DFT results

- In4Al2N4SbP (Cm, No. 8): HSE06 hybrid DFT calculated bandgap 0.00 eV
- ThPo2Br2(001) surface (C2/m, No. 12), 6.7 Å slab: HSE06 hybrid DFT calculated bandgap 1.55 eV
- HfRhSi (Pnma), (100) surface, 12.9 Å film: HSE06 hybrid DFT calculated bandgap 0.00 eV
- InCuS2 (Pnma, No. 62): PBEsol+D3 calculated bandgap 0.36 eV; vs measured: InCuS2 (I-42d): band gap 1.5 eV (optical absorption and thermoreflectance)
- SnZnCu2SeTe3(010) surface (Cm, No. 8), 8.5 Å slab: r2SCAN meta-GGA calculated bandgap 1.15 eV
- Al2B3P4As(11-20) surface (R3m, No. 160), 3.5 Å slab: HISS calculated bandgap 1.79 eV
- ScYN2 (C2/m, No. 12): HSE03 calculated bandgap 0.83 eV
- Cd6S5Se (C222, No. 21): HISS calculated bandgap 2.45 eV
- dhcp FeH (P63/mmc): HSE06 hybrid DFT calculated bandgap 0.00 eV
- NiPd3Co2(11-20) surface (P3m1, No. 156), 3.9 Å slab: HSE06 hybrid DFT calculated bandgap 0.00 eV
- AgBC4N4 (P-43m, No. 215): DD-r2SCANH calculated bandgap 8.51 eV
- WMo7Nb2Ta (Cm, No. 8): HSE06 hybrid DFT calculated bandgap 0.00 eV
- Pd2Ca4N(100) surface (I4/mmm, No. 139), 4.7 Å slab: HSE03 calculated bandgap 0.00 eV
- Al2NiLu(110) surface (Cmcm, No. 63), 11.1 Å slab: HSE06 hybrid DFT calculated bandgap 0.00 eV
- BeCdO2 (I-42d): TASK calculated bandgap 2.66 eV
- HfMnSb2 (P-3m1, No. 164): HSE06 hybrid DFT calculated bandgap 0.00 eV
- Al5Co2Hf (I4/mmm, No. 139): DFT (PBEsol) calculated bandgap 0.00 eV
- Ag2CuAsS4 (C2, No. 5): HSE06 hybrid DFT calculated bandgap 1.40 eV
- Li3Sb (Immm, No. 71): mBJ calculated bandgap 1.30 eV; vs measured: Li3Sb (hexagonal, P63/mmc): band gap 1.0 eV (n-type)
- Al2Ga2Rh3 (R-3m, No. 166): HISS+SOC calculated bandgap 0.00 eV
- Ir2FeMg (Fm-3m, No. 225): HSE06 hybrid DFT calculated bandgap 0.00 eV
- Fe3La2(10-10) surface (P-3m1, No. 164), 3.5 Å slab: HSE06 hybrid DFT calculated bandgap 0.00 eV
- CuNiRu2(110) surface (P4/mmm, No. 123), 7.2 Å slab: HSE06 hybrid DFT calculated bandgap 0.00 eV
- NiTi (P21/m), (001) surface, 9.3 Å film: HSE12s calculated bandgap 0.00 eV; vs measured: bulk NiTi (martensite, P21/m): band gap 0 eV (metallic, no gap)
- Al2AgAu2Sr(11-20) surface (P-3m1, No. 164), 8.8 Å slab: HSE12s calculated bandgap 0.00 eV
- Zr5NO2, (110)-oriented slab, thickness ≈ 10 Å, indices referred to the ordered cell, S substituted for the outermost O: r2SCAN meta-GGA calculated bandgap 0.00 eV
- Mg2Y2Rh4Sn3Si (Cm): HSE06 hybrid DFT calculated bandgap 0.00 eV
- ordered Hf0.75Ti0.25As(11-20) surface (P3m1, No. 156), 3.7 Å slab: SOGGA calculated bandgap 0.00 eV
- Hf2Pt2InSb (I-42d): r2SCAN meta-GGA calculated bandgap 1.01 eV
- Ni9Zr2Y (R-3m, No. 166): HISS calculated bandgap 0.00 eV
- GaV3C (Cmcm, No. 63): r2SCAN+SOC calculated bandgap 0.00 eV
- RhBr3 (C2/m, No. 12), nanosheet, 1-layer: rVV10 calculated bandgap 1.42 eV